Calculated properties

DFT-PBEsol predicts that defect chalcopyrite HgGa₂S₄ has an a-axis length of 5.515 angstrom and a lattice constant c of 10.233 angstrom. In experiments on it, a = 5.507, c = 10.23 Å (tetragonal). BLYP predicts that monoclinic NdPO₄ has an ε(0) of 12.4. In experiments on it, the static permittivity is 10.3 (ceramic, microwave frequency). HSE06+D3 gives foordite SnNb₂O₆ a computed band gap of 2.55 eV. Experimentally, SnNb2O6 (C2/c) has a band gap of 2.3 eV. RPBE predicts that tetragonal TlSe has a formation energy of -0.25 eV atom⁻¹. In experiments on it, the formation enthalpy is -61 kJ/mol (α, 298.15 K, electrochemical cell).